compound; symmetry; case; method; remark; result; experiment
scandium gallium antimonide (ScGaSb2); R-3m; -; PW91; -; "electronic density of states near the Fermi level (within about 0.2 eV) 0.657 states/eV per atom; mean carrier speed at the Fermi energy 5.597 10⁵ m/s"; -
vanadium niobium sulfide (VNbS4); -; 2D form; revPBE; -; "electronic density of states near the Fermi level (within about 0.2 eV) 0.453 states/eV per atom; spin polarisation of the electronic states near the Fermi level -29.91 %; largest on-site spin moment 0.905 Bohr magnetons"; -
CaZrPd4Bi2; R-3m; at 8 GPa; PBE; -; electronic density of states near the Fermi level (within about 0.2 eV) 0.266 states/eV per atom; -
Co3PdFe3; R3; -; PBE; -; "electronic density of states near the Fermi level (within about 0.2 eV) 0.825 states/eV per atom; spin polarisation of the electronic states near the Fermi level -59.49 %; largest on-site spin moment 2.640 Bohr magnetons"; -
Ir-In compound IrIn; Pm-3m; +1% isotropic strain within the (001) plane; r²SCAN; -; "electronic density of states near the Fermi level (within about 0.2 eV) 0.532 states/eV per atom; mean carrier speed at the Fermi energy 3.517 10⁵ m/s"; -
MnP-type FeP; Pnma; +2% biaxial strain in the (010) plane; WC; doubtful; electronic density of states near the Fermi level (within about 0.2 eV) 0.206 states/eV per atom; -
titanium niobium aluminum carbide (TiNb3Al2C2); P3m1; -1.2% isotropic strain within the (0001) plane; PBE; -; electronic density of states near the Fermi level (within about 0.2 eV) 0.353 states/eV per atom; -
iridium; -; -; PBE; -; "electronic density of states near the Fermi level (within about 0.2 eV) 0.891 states/eV per atom; mean carrier speed at the Fermi energy 8.077 10⁵ m/s; GH 227.9 GPa; Hill-averaged Young's modulus 563.4 GPa; elastic tensor component C11 601.7 GPa; elastic tensor component C12 232.2 GPa"; shear modulus = 209 GPa (polycrystal, 298 K), Young's modulus = 510 GPa (in tension), C11 = 580 GPa (fcc, 298 K), C12 = 242 GPa (single crystal, 300 K)
alpha-molybdenum disilicide; I4/mmm; +1.5% isotropic strain within the (110) plane; PBE; -; "electronic density of states near the Fermi level (within about 0.2 eV) 0.095 states/eV per atom; ΔE vs. the undeformed cell 9.359 meV atom⁻¹; average in-plane stress (tensile positive) 7.223 GPa"; -
Rb-Tl-Bi compound RbTl2Bi; Fm-3m; +1.6% (001) biaxial strain, out-of-plane dimension fixed; LDA; -; "electronic density of states near the Fermi level (within about 0.2 eV) 0.210 states/eV per atom; mean carrier speed at the Fermi energy 6.737 10⁵ m/s; ΔE vs. the undeformed cell 2.997 meV atom⁻¹; average in-plane stress (tensile positive) 0.950 GPa"; -
Fe-Pt-Ni compound Fe2Pt3Ni3; Pmm2; +2.4% (001) biaxial strain, out-of-plane dimension fixed; PBE; -; "electronic density of states near the Fermi level (within about 0.2 eV) 0.823 states/eV per atom; spin polarisation of the electronic states near the Fermi level -56.91 %; largest on-site spin moment 3.113 Bohr magnetons; ΔE vs. the undeformed cell 19.75 meV atom⁻¹; average in-plane stress (tensile positive) 9.666 GPa"; -
cubic vanadium monocarbide; -; -; rSCAN; -; "electronic density of states near the Fermi level (within about 0.2 eV) 0.542 states/eV per atom; mean carrier speed at the Fermi energy 4.867 10⁵ m/s"; -
B1 ferrous oxide; -; uniaxial strain ε = +1.5% along [111]; LDA; -; "electronic density of states near the Fermi level (within about 0.2 eV) 0.839 states/eV per atom; mean carrier speed at the Fermi energy 2.806 10⁵ m/s; spin polarisation of the electronic states near the Fermi level -59.43 %; largest on-site spin moment 3.489 Bohr magnetons"; FeO (Fm-3m): ordered moment = 4.03 μB (for Fe, for the composition Fe₀.₉₉O, at 8 K, by neutron diffraction, on a powder)
WNb2CN2; P3m1; +1.6% uniaxial deformation along [0001], cell otherwise fixed; PBEsol; -; electronic density of states near the Fermi level (within about 0.2 eV) 0.167 states/eV per atom; -
WMoN2; Pmm2; -0.5% biaxial strain in the (010) plane; PBE; -; "electronic density of states near the Fermi level (within about 0.2 eV) 0.498 states/eV per atom; mean carrier speed at the Fermi energy 5.742 10⁵ m/s; ΔE vs. the undeformed cell 1.008 meV atom⁻¹; average in-plane stress (tensile positive) -3.219 GPa"; -
ZrPt2GeN4; Cm; -; r²SCAN; -; electronic density of states near the Fermi level (within about 0.2 eV) 0.390 states/eV per atom; -
Fe-Co-Ga compound FeCoGa2; Pmc2_1; -; PBE; -; "electronic density of states near the Fermi level (within about 0.2 eV) 0.820 states/eV per atom; spin polarisation of the electronic states near the Fermi level -50.06 %; largest on-site spin moment 2.086 Bohr magnetons"; -
W-Pb compound WPb2; P6_222; -; LAK; -; electronic density of states near the Fermi level (within about 0.2 eV) 0.513 states/eV per atom; -
BaNa2NBr; P4/mmm; -; PBEsol; -; electronic density of states near the Fermi level (within about 0.2 eV) 0.325 states/eV per atom; -
BiSe; P63mc; -; PBE+D3(BJ); -; "electronic density of states near the Fermi level (within about 0.2 eV) 0.688 states/eV per atom; ΔE relative to P-3m1 322.0 meV atom⁻¹"; -
Sr-Ga-Sn compound SrGa2Sn2; Imm2; -; PBE; -; electronic density of states near the Fermi level (within about 0.2 eV) 0.406 states/eV per atom; -
titanium niobium tantalum carbide (Ti2NbTa2C5); R3m; at p = 3 GPa; PBEsol; -; electronic density of states near the Fermi level (within about 0.2 eV) 0.300 states/eV per atom; -
rubidium silver manganese fluoride (Rb2AgMnF6); Fm-3m; uniaxial strain ε = +1.6% along [111]; optB86b-vdW; -; "electronic density of states near the Fermi level (within about 0.2 eV) 0.221 states/eV per atom; spin polarisation of the electronic states near the Fermi level 100 %; largest on-site spin moment 3.717 Bohr magnetons"; -
lanthanum bismuth aluminum oxide (La2BiAlO6); P4/mmm; -; WC; -; electronic density of states near the Fermi level (within about 0.2 eV) 0.228 states/eV per atom; -
titanium mononitride; -; -3% isotropic strain within the (001) plane; PBE; -; "electronic density of states near the Fermi level (within about 0.2 eV) 0.398 states/eV per atom; mean carrier speed at the Fermi energy 7.345 10⁵ m/s; ΔE vs. the undeformed cell 40.71 meV atom⁻¹; average in-plane stress (tensile positive) -23.84 GPa"; -
MoP; P-6m2; -; PBE; -; "electronic density of states near the Fermi level (within about 0.2 eV) 0.405 states/eV per atom; mean carrier speed at the Fermi energy 6.030 10⁵ m/s"; -
orthorhombic platinum silicide; Pnma; -; AM05; -; electronic density of states near the Fermi level (within about 0.2 eV) 0.243 states/eV per atom; -
TiWN; P3m1; -1.5% uniaxial strain along [0001]; PBE; -; "electronic density of states near the Fermi level (within about 0.2 eV) 0.404 states/eV per atom; mean carrier speed at the Fermi energy 5.276 10⁵ m/s; ΔE vs. the undeformed cell 2.966 meV atom⁻¹; uniaxial stress (tension positive) -5.148 GPa"; -
Nb-Mo compound NbMo; Cmmm; at p = 16 GPa; PBE; -; "electronic density of states near the Fermi level (within about 0.2 eV) 0.577 states/eV per atom; mean carrier speed at the Fermi energy 8.291 10⁵ m/s"; -
lutetium niobium selenide (LuNbSe6); Pm; at p = 4 GPa; PBE+D3(BJ); -; electronic density of states near the Fermi level (within about 0.2 eV) 0.255 states/eV per atom; -
TiMoN2; P-6m2; -; PBEsol; -; "electronic density of states near the Fermi level (within about 0.2 eV) 0.345 states/eV per atom; mean carrier speed at the Fermi energy 2.083 10⁵ m/s; direction-averaged Drude plasma frequency 2.192 eV; intraband plasma frequency ωp (E ∥ ab) 2.492 eV; unscreened plasma frequency along c 1.415 eV; bulk resistivity × MFP, directional mean 25.34 10⁻¹⁶ Ω m²"; -
chromium titanium niobium nitride (CrTiNbN3); P3m1; -3% (0001) biaxial strain, out-of-plane dimension fixed; optB88-vdW; -; "electronic density of states near the Fermi level (within about 0.2 eV) 0.406 states/eV per atom; spin polarisation of the electronic states near the Fermi level -3.94 %; largest on-site spin moment 2.041 Bohr magnetons"; -